In experiments on NaO3I (Pnma), the formation enthalpy is -481.8 kJ/mol (298.15 K, National Bureau of Standards evaluation of thermochemical measurements). Within DFT-PBE, NaO3I (P213) (remark: doubtful: it includes the strain energy of another functional's geometry) is found to have a ΔH_f of -0.91 eV atom⁻¹.
In the lab, Sb2Te3 (tetradymite, R-3m) shows a band gap of 0.3 eV (298 K). orthorhombic antimony telluride (No. 62) was studied in HSE06@PBE, where its computed bandgap equals 0.68 eV.
Within SevenNet-0 (machine-learned potential), Cs2Ni2PdSe4 (C2/m) is found to have an average volume per atom of 28.5 A^3/atom.
Within DFT-PBE, a (010) slab of monoclinic Sc₃InN₄ (No. 12) (8.1 Å slab) is found to have an electron affinity χ of 3.37 eV.
monoclinic WSSe (No. 8) was studied in rev-vdW-DF2 (remark: doubtful), where its CBM effective mass equals 0.52 m_0.
Within DFT (LDA), the (11-20) surface of NiAs-type CrSb (P63/mmc) (6.0 Å film) is found to have a total magnetic moment per atom of 1.48 μB per atom.
Within DFT-PBEsol, Si substituting for P in GaAlNP (P3m1) (1 in 9) is found to have a lattice parameter a of 3.441 Å, a unit-cell edge length c of 5.858 Å, a mean distance between the dopant and its 4 nearest neighbours of 2.303 Å and a relative variation of the volume per atom of -0.050 %.
Ga substituting for Ge in Si7Ge (R3) (1 in 4) was studied in DFT-r2SCAN, where its lattice parameter a equals 9.457 Å, its unit-cell edge length c equals 5.755 Å, its mean distance between the dopant and its 4 nearest neighbours equals 2.426 Å and its relative variation of the volume per atom equals -0.130 %.
Within DFT (LDA), monoclinic Ta₃W₃C₅ (No. 8) is found to have a N(E) within ~0.4 eV of E_F of 0.397 states/eV per atom.
Within MACE-MPA-0+D3(BJ) (machine-learned potential), Te2S (C2) (remark: doubtful: this method may have relaxed the cell to another structure than the given one) is found to have an average volume per atom of 25.6 A^3/atom.
Within PET-OMAD-S (machine-learned potential), a (100) slab of tetragonal Ta₄WC₅ (No. 87) (7.1 Å slab) is found to have a surface formation energy of 2.21 J m-2.
The point defect Vac_Si⁰ (site 2 of 2) in tetragonal GeSi₅N₈ (No. 82) (28-site supercell, all Δμ = 0 relative to the elemental phases) was studied in PBE+D3 (remark: doubtful: it includes the strain energy of another functional's geometry), where its formation energy E_f equals 9.64 eV.